First-principles data

Formula	Symmetry	System	Method	E_f [eV atom⁻¹]	experimental value
BaNb3O6	P-62m, No. 189	-	r2SCAN+rVV10	-2.9	-
Hf3ON2	R-3m, No. 166	-	r²SCAN	-2.1	-
LiCu2	I4/mmm, No. 139	-	r²SCAN	0.0	-
TlLu2GaS4	R-3m	-	HSE	-1.5	-
Hg2SbF6	Cmmm, No. 65	-	r2SCAN+rVV10	-2.0	-
pyrite-type MgSe2	Pa-3, No. 205	-	r²SCAN	-1.0	-
CaDyReH6	F-43m	-	r²SCAN	-0.6	-
Ta2Ni3	P4/nmm, No. 129	-	r2SCAN+rVV10	-0.3	-
TlCu3Te3	Immm, No. 71	-	r2SCAN+rVV10	-0.1	-
rhombohedral lead(II) zirconate	R3c, No. 161	-	r²SCAN	-2.7	-
Pb3I4Br2	R-3m, No. 166	-	rev-vdW-DF2	-0.7	-
PbBi2OS3	P4/nmm, No. 129	-	r2SCAN+rVV10	-0.7	-
CsGaTe2	C2/c, No. 15	-	r2SCAN+rVV10	-0.9	-
NaLi4	I4/m, No. 87	-	r²SCAN	0.0	-
SrBrCl	P4/nmm, No. 129	spin-restricted	r2SCAN+rVV10	-2.7	-
HfCu2Si2	I4/mmm	-	GGA-PBEsol	-0.4	-
AlB2-type CaGa2	P6/mmm, No. 191	-	r²SCAN	-0.6	CaGa2 (P63/mmc): formation enthalpy = -116 kJ/mol (give or take 0.05, at 298 K, by liquid-gallium solution calorimetry)
monoclinic Cu2SiS3	-	-	HSE	-0.6	-
Ca2RhH6	P-3m1, No. 164	-	r²SCAN	-0.6	-
AcSnBr	P4/nmm, No. 129	-	r2SCAN+rVV10	-1.4	-
Cs2MgSnCl6	Fm-3m	-	r2SCAN+rVV10	-2.0	-
KCuZrS3	Cmcm, No. 63	-	r2SCAN+rVV10	-1.5	-
H5O2F	P2_1, No. 4	-	r²SCAN	-1.2	-
LiZr3PO5	P3m1	-	HSE	-2.8	-